First-principles data

crystal & symmetry & system & theory & result & expt. \\
\hline
orthorhombic YIrSi & Pnma & - & r²SCAN & cell volume per atom 18 A^3/atom & - \\
orthorhombic CaTa$_2$O$_4$ & Pnnm & - & r²SCAN & formation enthalpy -2.8 eV atom⁻¹ & - \\
rhombohedral BiF$_3$ & R-3 & - & HSE06+D3 & magnetization M 0.0 μB/atom & - \\
LaCoN & P63/mmc & - & r²SCAN & highest magnetic moment on any atom 1.18 μB; μ$_{0M}$ 0.00 T; modulus of the electron spin polarization P(E$_F$) 0.0 %; ferromagnetic stabilization energy relative to the lowest competing magnetic order -33.2 meV per magnetic atom & - \\
orthorhombic SrZrSe$_3$ & Pnma & - & r²SCAN & formation enthalpy -1.9 eV atom⁻¹ & - \\
monoclinic CrVF$_4$ & C2/m & - & r²SCAN+rVV10 & magnetization M 0.0 μB/atom & - \\
orthorhombic Sr$_3$As$_4$ & Fdd2 & - & r²SCAN+rVV10 & mass density 4.72 g/cm³; energy relative to competing phases -24 meV atom⁻¹; atomization energy per atom 3.75 eV atom⁻¹ & - \\
tetragonal Cs$_2$BaSnTe$_4$ & I-4 & - & r²SCAN+rVV10 & formation enthalpy -1.0 eV atom⁻¹ & - \\
K2CrH2O & Immm & - & r²SCAN & magnetization M 0.0 μB/atom & - \\
Cs2TiSiS5 & P-1 & - & r²SCAN+rVV10 & mass density 2.88 g/cm³; energy relative to competing phases 13 meV atom⁻¹; atomization energy per atom 4.36 eV atom⁻¹ & - \\
tetragonal Cu$_2$ZnGeSe$_4$ & I-4 & - & r²SCAN & mass density 5.54 g/cm³; energy relative to competing phases 3 meV atom⁻¹; atomization energy per atom 3.35 eV atom⁻¹ & Cu2ZnGeSe4 (tetragonal): density = 5.5 g/cm³ \\
orthorhombic Li$_2$CuO$_2$ & Immm & - & r²SCAN+rVV10 & formation enthalpy -1.6 eV atom⁻¹ & formation enthalpy = -780.6 kJ/mol (powder, 298 K, HCl solution calorimetry at room temperature) \\
tetragonal YIrPtGa$_2$ & P4/nmm & - & PBE & mass density 10.97 g/cm³; energy relative to competing phases -15 meV atom⁻¹; atomization energy per atom 5.31 eV atom⁻¹; D(E$_F$) 0.47 per eV per atom & - \\
hexagonal Ti$_2$CSe & P6$_3$/mmc & - & r²SCAN & mass density 5.78 g/cm³; energy relative to competing phases -73 meV atom⁻¹; atomization energy per atom 6.10 eV atom⁻¹; D(E$_F$) 0.28 per eV per atom & - \\
triclinic BaGa$_2$SnS$_6$ & P1 & - & r²SCAN+rVV10 & cell volume per atom 24 A^3/atom & - \\
hexagonal YNiZn$_4$ & P-6m2 & - & r²SCAN & formation enthalpy -0.4 eV atom⁻¹ & - \\
trigonal Ga$_2$HfTe$_4$ & P-3m1 & - & r²SCAN & cell volume per atom 32 A^3/atom & - \\
orthorhombic K$_2$CuSb & Cmcm & - & HSEsol & cell volume per atom 32 A^3/atom & - \\
BaSnS2 & P21/c & - & r²SCAN+rVV10 & mass density 4.74 g/cm³; atomization energy per atom 4.45 eV atom⁻¹ & density = 4.65 g/cm³ (monoclinic, calculated from X-ray cell) \\
cubic La$_2$CrReN$_6$ & Fm-3m & spin polarisation off & r²SCAN & mass density 8.51 g/cm³; atomization energy per atom 5.61 eV atom⁻¹; D(E$_F$) 0.419 per eV per atom & - \\
monoclinic AlTaP$_2$N$_6$ & C2/c & - & r²SCAN & formation enthalpy -0.9 eV atom⁻¹ & - \\
rhombohedral YInTe$_2$ & R3m & - & HSE06 & theoretical energy band gap 0.3 eV & - \\
YOs4B4 & P42/nmc & - & r²SCAN & mass density 13.89 g/cm³; energy relative to competing phases 112 meV atom⁻¹; atomization energy per atom 7.13 eV atom⁻¹; D(E$_F$) 0.45 per eV per atom & - \\
cubic MgAl$_3$ & Pm-3m & - & r²SCAN & formation enthalpy 0.0 eV atom⁻¹ & - \\
L21 Fe$_2$VAl & - & double counting: fixed, kelvin: 600 & PBEsol+DMFT at 600 K with a fixed double counting & share of the density of states projected onto magnetic ions at the poorer gap edge in dynamical mean-field theory (0 if there is no gap or a wide band sets it) 0.0 % & - \\
Ca3Be3AsP3 & P63mc & - & HSE06 & theoretical energy band gap 0.0 eV & - \\
monoclinic Fr$_2$CuTaS$_4$ & C2 & - & r²SCAN+rVV10 & mass density 5.45 g/cm³ & - \\
monoclinic MnSnO$_4$ & P2/c & - & r²SCAN & cell volume per atom 10 A^3/atom & - \\
FeAs2 & Pnnm & - & PBE & magnetization M 0.0 μB/atom & - \\
monoclinic KB$_3$O$_5$ & C2 & - & HSE06 & theoretical energy band gap 6.7 eV & - \\
GeAs & P63mc & - & HSE06 & theoretical energy band gap 0.0 eV & GeAs (monoclinic layered, C2/m): band gap = 0.8 eV (single crystal, 77 K, scanning tunnelling spectroscopy) \\
tetragonal Ba$_2$EuSbO$_6$ & I4/m & - & PBEsol with Hubbard-I f levels & theoretical electronic gap E$_g$ in the Hubbard-I treatment, where it is closed or a 4f state defines it 3.3 eV & - \\